First-principles data

| compound | symmetry | case | functional | remark | result | experiment |
|---|---|---|---|---|---|---|
| AuCuSn2 | P-3m1, No. 164 | - | LAK | doubtful: it includes the strain energy of another functional's geometry | formation energy 0.1 eV/atom | - |
| hexagonal MoP (11-20) surface | - | film thickness 9.6 Å | optB88-vdW | doubtful: it includes the strain energy of another functional's geometry | surface energy 2.6 J/m2 | - |
| Al | - | (11-20)-cut slab, about 10 Å thick, with tungsten in place of the outermost aluminum | GGA-PBE | - | mean distance to the nearest neighbour 2.613 Å; height between the outermost atoms 7.936 Å; distance from a replaced site to the nearest atom of the rest of the film 2.571 Å | - |
| Nb4As3P (010) surface | Cm, No. 8 | film thickness 5.1 Å | GGA-PBEsol | - | density of states within about 0.2 eV of the Fermi level 0.830 states/eV per atom | - |
| SnGeSSe | R3m, No. 160 | neutral Sn vacancy, 28-atom simulation cell, with respect to the elemental phases | GGA-PBE | doubtful: it includes the strain energy of another functional's geometry | formation energy 0.8 eV | - |
| Ge2PBr | Pmn21, No. 31 | two-dimensional (2D) nanosheet, 2 layers thick | DFT-LDA | doubtful | mean electron effective mass 0.37 m_e | - |
| TiNbO4 | I-4m2, No. 119 | - | GGA-PBEsol | - | density 4.670 g/cm³; mean distance to the nearest neighbour 1.988 Å; lattice constant a 3.902 Å; lattice constant c 9.563 Å; mean distance from Nb to its 6 nearest neighbours 1.996 Å | - |
| B20 MnSi (001) surface | P213, No. 198 | film thickness 8.9 Å | DFT-LDA | doubtful: it includes the strain energy of another functional's geometry | surface energy 2.7 J/m2 | - |
| Sn2GeTe2Se4 | - | two-dimensional (2D) nanosheet | GGA-PBE | - | mean distance to the nearest neighbour 2.724 Å; height between the outermost atoms 3.752 Å; lattice constant a 3.751 Å; lattice constant b 20.55 Å; mean distance from Se to its 3 nearest neighbours 2.695 Å; mean distance from Te to its 3 nearest neighbours 2.940 Å | - |
| Nb3Br8 | R-3m, No. 166 | - | HSE | - | calculated smallest direct gap 0.165 eV | optical gap = 0.37 eV (layer-dimerized low-temperature phase, single crystal, FTIR transmission spectroscopy) |
| Y4CdAs4S (11-20) surface | R3m, No. 160 | film thickness 9.0 Å | GGA-PBE | - | surface energy 0.6 J/m2 | - |
| MgCd2ZnS4 | Amm2, No. 38 | - | GGA-PBE | - | density 3.690 g/cm³; mean distance to the nearest neighbour 2.436 Å; lattice constant a 4.075 Å; lattice constant b 10.15 Å; lattice constant c 9.632 Å; mean distance from S to its 2 nearest neighbours 2.424 Å | - |
| ZrN (10-10) surface | P63/mmc, No. 194 | film thickness 11.1 Å | DFT-LDA | - | work function 3.6 eV | ZrN (Fm-3m): work function = 3.9 eV |
| Cd5S3SeTe (11-20) surface | R3m, No. 160 | film thickness 8.5 Å | PET-OMat-S (machine-learned potential) | - | surface energy 0.2 J/m2 | - |
| alpha-MgH2 | P42/mnm | neutral H vacancy, 48-atom cell | r²SCAN | - | net spin moment of the cell 1 μB; largest spin moment on one atom 0.017 μB | - |
| Fe2Co3Ga | P4/mmm | (110) surface, 6.0 Å film | GGA-PBEsol | - | surface energy 2.3 J/m2 | - |